First-principles data

crystal  space group  system  theory  remark  result  lab value
Ru2PdAl2  Fmm2  -  BEEF-vdW  -  volume 14 Å³ per atom  -
gallium(III) arsenide  P42/mnm, no. 136  +3.6% biaxial strain in the (001) plane  GFN1-xTB (tight binding)  -  volume 27 Å³ per atom  unstrained GaAs (F-43m): volume 22.59 Å³/atom (diffraction)
Ag1 Cu1 In1 Sc1  F-43m, no. 216  +1% biaxial strain in the (001) plane  GGA-PBEsol  -  density of states within about 0.2 eV of the Fermi level 0.382 states/eV per atom; mean Fermi velocity 5.939 10⁵ m/s; energy relative to the unstrained cell 0.996 meV/atom; mean in-plane stress, positive in tension 0.853 GPa  -
Be7 Cd1 S5 Se3  P3m1, no. 156  -  r²SCAN  without LO-TO splitting  highest zone-center phonon 637 cm⁻¹  -
B2NP  P-4m2  -  r2SCAN-L  -  volume 9 Å³ per atom  -
Ge1 Ti5  Cmmm, no. 65  -  r²SCAN  -  volume 16 Å³ per atom  -
Al2 Hf1  P6/mmm, no. 191  -  PET-OMat-S (machine-learned potential)  -  shear modulus (Hill average) 61.23 GPa; Young's modulus (Hill average) 154.9 GPa; elastic constant C11 177.7 GPa; elastic constant C12 73.29 GPa; elastic constant C13 74.86 GPa; elastic constant C33 186.9 GPa  -
ordered Cd0.2Zn0.8S0.6Te0.4  R3m, no. 160  -  GGA-PBEsol  -  volume 24 Å³ per atom  -
TaVIr2  I-4m2  -  HSE  -  formation energy -0.6 eV per atom  -
BaIn2Ga2  I4/mmm  at 2 GPa  GGA-PBEsol  without LO-TO splitting  highest zone-center phonon 229 cm⁻¹  -
SnHfO4  Pmmm  -  SG4  -  volume 12 Å³ per atom  -
Hg1 Se1 Sn3 Te3  Amm2, no. 38  -  mBEEF  -  volume 31 Å³ per atom  -